DFT results

GGA-PBEsol run on La8P4Se2S [C2/m], under uniaxial strain of -2.4% in the [010] direction finished: near-Fermi-level density of states (DOS, window half-width ≈ 0.4 eV) = 0.581 states/eV per atom, total energy per atom referenced to zero strain = 8.731 meV/atom, axial stress under uniaxial loading (tensile positive) = -4.338 GPa
GGA-PBEsol run on Mo5WTa6 [Immm] finished: near-Fermi-level density of states (DOS, window half-width ≈ 0.4 eV) = 0.729 states/eV per atom, Hill shear modulus = 86.48 GPa, Young's modulus (Voigt–Reuss–Hill average) = 232.6 GPa, Hill-averaged Poisson ratio = 0.345, polycrystalline longitudinal sound velocity = 4.964 km s⁻¹, transverse elastic wave velocity in the polycrystal = 2.417 km s⁻¹
GGA-PBEsol run on Cu2USi2 [I4/mmm] finished: near-Fermi-level density of states (DOS, window half-width ≈ 0.4 eV) = 1.297 states/eV per atom, Hill shear modulus = 72.08 GPa, Young's modulus (Voigt–Reuss–Hill average) = 185.4 GPa, maximum atom-resolved spin moment = 1.929 Bohr magnetons, Hill-averaged Poisson ratio = 0.286, polycrystalline longitudinal sound velocity = 5.103 km s⁻¹ [lab value: ordered moment = 2 μB (for U, neutron powder diffraction)]
AM05 run on ordered Sc3Sn0.5Ge0.5Te2 [C2/m] finished: near-Fermi-level density of states (DOS, window half-width ≈ 0.4 eV) = 0.491 states/eV per atom
r2SCAN+D3(BJ) run on P2SeS2O2 [C2/c] finished: near-Fermi-level density of states (DOS, window half-width ≈ 0.4 eV) = 0.207 states/eV per atom
r²SCAN run on Mg5MnZrHf5 [Imm2] finished: near-Fermi-level density of states (DOS, window half-width ≈ 0.4 eV) = 0.603 states/eV per atom
r2SCAN+rVV10 run on In2Sb4N3P3 [P3m1] finished: near-Fermi-level density of states (DOS, window half-width ≈ 0.4 eV) = 0.349 states/eV per atom
GGA-PBEsol run on ordered TiNiGe0.25Si0.75 [Pm], under uniaxial strain of -0.5% in the [100] direction finished: near-Fermi-level density of states (DOS, window half-width ≈ 0.4 eV) = 0.538 states/eV per atom, total energy per atom referenced to zero strain = 0.249 meV/atom, axial stress under uniaxial loading (tensile positive) = -1.136 GPa